DFT results

Calculations on MgLaCo2P2 [P-3m1] with N12 yield a cell volume per atom of 15.0 Å^3/atom. With MACE-MPA-0 (machine-learned potential), we obtain for nickel disilicide [Fm3̄m, cubic] (+3% uniaxial strain along [110], other dimensions held) (remark: without LO-TO splitting) a highest-frequency Γ mode without LO–TO splitting of 265 cm^-1. Calculations on HfPt₂Se₈Sn [P2/m, monoclinic] (-1.2% uniaxial strain along [100]) with HSE06+D3(BJ) yield a calculated electronic band gap of 0.55 eV. Calculations on anticotunnite lithium sulphide (-1.5% biaxial strain in the (100) plane) with PET-OMat-S (machine-learned potential) yield a cell volume per atom of 14.1 Å^3/atom. When unstrained Li2S (Fm-3m) is measured, the volume is 15.62 Å³/atom (diffraction). Calculations on Rb2TlKH4 [Cmmm] with rev-vdW-DF2 yield an electron effective mass m* of 0.47 m0. Calculations on Al₂IrMo₃Ta₂ [P4mm, tetragonal] with HISS yield a calculated electronic band gap of 0.00 eV. With DFT-PBEsol, we obtain for CGe₃PbSi₃ [Pmm2, orthorhombic] (+1.2% biaxial strain in the (100) plane) (remark: without LO-TO splitting) a highest-frequency Γ mode without LO–TO splitting of 727 cm^-1. With GAM, we obtain for CdHg₂S₃TeZn [Amm2, orthorhombic] (+2.25% shear strain between [010] and [001]) (remark: without LO-TO splitting) a highest-frequency Γ mode without LO–TO splitting of 258 cm^-1. With DFT-PBEsol, we obtain for ordered Hf₀.₇₅Zr₀.₂₅O₂ [P4̄3m, cubic] an electron effective mass m* of 0.96 m0. Calculations on MgS₄SnTl₂ [I4̄2m, tetragonal] with PET-OMAD-S (machine-learned potential) yield a cell volume per atom of 24.3 Å^3/atom. With DFT-PBEsol, we obtain for CoIn₃Ni₂ [P4/mmm, tetragonal] a lowest q = 0 optical phonon frequency ν_opt (minus sign if imaginary) of 87.09 cm^-1. Calculations on MgHfPdIn [F-43m] with DFT-PBEsol yield an incompressibility of 109 GPa. Calculations on ordered K₀.₈Li₀.₂I [R3̄m, rhombohedral] with DFT-r2SCAN (remark: without LO-TO splitting) yield a highest-frequency Γ mode without LO–TO splitting of 217 cm^-1. Calculations on ordered K₂S₀.₅Se₀.₅ [R3̄m, rhombohedral] with DFT-PBEsol yield an εs of 6.2. With PET-OMat-S (machine-learned potential), we obtain for ordered GaSe₀.₇₅S₁.₂₅ [P1, triclinic] (-2.4% biaxial strain in the (001) plane) a cell volume per atom of 25.2 Å^3/atom. With PET-OMat-S+D3(BJ) (machine-learned potential), we obtain for AgGaSe₄Zn₂ [I4̄2m, tetragonal] a cell volume per atom of 23.7 Å^3/atom. Calculations on Mo₂S₅Te₃Ti₂ [P3m1, trigonal] (+2.25% uniaxial strain along [1-100]) with HSE12s yield an electronic DOS in a window of about ±0.4 eV centered on the Fermi energy of 0.211 states/eV per atom. With PET-OMat-S (machine-learned potential), we obtain for Hg₄SSe₂Te [I4̄2m, tetragonal] a modulus of rigidity (Hill average) of 13.43 GPa, a Hill Young's modulus EH of 36.25 GPa, a C11 of 49.92 GPa, a C12 of 35.93 GPa, a C13 of 35.29 GPa and a C33 of 49.30 GPa. With TM, we obtain for BeHg3S2Se2 [Fmm2] (-1% biaxial strain in the (001) plane) a calculated electronic band gap of 0.40 eV. With PET-MAD-S 1.6 (machine-learned potential), we obtain for Ca₄S₃Se₂Sr₂Te [C2, monoclinic] a modulus of rigidity (Hill average) of 33.01 GPa, a Hill Young's modulus EH of 81.11 GPa, a maximum phonon frequency at Γ (simulation cell) of 251.1 cm^-1, a ΔH_mix relative to Sr₂Ca₄TeSe₅ (C2) and Sr₂Ca₄TeS₅ (C2) of 5.983 meV atom⁻¹, a Poisson's ratio from the Hill-averaged bulk and shear moduli of 0.229 and a polycrystalline longitudinal elastic wave velocity vl of 5.066 km/s. Calculations on MgO₆Zn₅ [P3̄m1, trigonal] (-0.5% uniaxial strain along [0001]) with DFT-r2SCAN (remark: without LO-TO splitting) yield a highest-frequency Γ mode without LO–TO splitting of 618 cm^-1. Calculations on MnP-type platinum silicide (+2% uniaxial strain along [001], other dimensions held) with r2SCAN+SOC yield an electronic DOS in a window of about ±0.2 eV centered on the Fermi energy of 0.247 states/eV per atom, an E_strain of 5.612 meV atom⁻¹ and a uniaxial stress (tension positive) of 5.720 GPa. With SevenNet-0 (machine-learned potential), we obtain for Al₂CaPbPt [Fmm2, orthorhombic] (remark: doubtful: it relaxed to a cell whose proportions differ from the given one's by over 8%) a maximum phonon frequency at Γ (simulation cell) of 361.5 cm^-1. With DFT-r2SCAN, we obtain for wurtzite beryllium telluride [P6₃mc, hexagonal] (+1.5% biaxial strain in the (11-20) plane) a lattice parameter a of 4.028 angstrom, a c-axis lattice parameter of 6.689 angstrom, a density of 4.880 g/cc, an average nearest-neighbor distance of 2.459 angstrom, a shortest Te nearest-neighbour distance of 2.459 angstrom and a maximum first-shell bond length around tellurium of 2.493 angstrom. As measured, unstrained BeTe (zincblende, F-43m) has a density of 5.09 g/cm³ (calculated density). Calculations on MgScAuCu [F-43m] with DFT-r2SCAN yield a cell volume per atom of 17.2 Å^3/atom. Calculations on CoNiS₂ [P4̄m2, tetragonal] with SCAN+rVV10 yield a magnetic moment of 0.03 Bohr magnetons per atom. With optB88-vdW, we obtain for Ba₂MnO₂P₂Zn₂ [I4/mmm, tetragonal] (remark: doubtful: it includes the strain energy of another functional's geometry) a ΔEf of -1.46 eV atom⁻¹. Calculations on MgPbSe₃Zn [P3m1, trigonal] with DFT-r2SCAN yield an electron effective mass m* of 0.62 m0. With HISS, we obtain for BiLuO₈PY [I4̄m2, tetragonal] a calculated Eg^dir of 3.823 eV. With DFT-r2SCAN, we obtain for Al₂GaGeLa₂ [P6̄m2, hexagonal] (+0.5% biaxial strain in the (0001) plane) an electronic DOS in a window of about ±0.2 eV centered on the Fermi energy of 0.403 states/eV per atom, an E_strain of 0.623 meV atom⁻¹ and a mean in-plane stress σ∥ (positive = tensile) of 0.876 GPa. Calculations on LuZr3 [Pmm2] with DFT-PBEsol yield an intrinsic resistivity at 300 K of 51.4 μΩ-cm. Calculations on OSb₂Sr₄ [I4mm, tetragonal] (+2% uniaxial strain along [001], other dimensions held) with DFT-PBEsol yield an E_strain of 2.064 meV atom⁻¹ and a uniaxial stress (tension positive) of 1.100 GPa.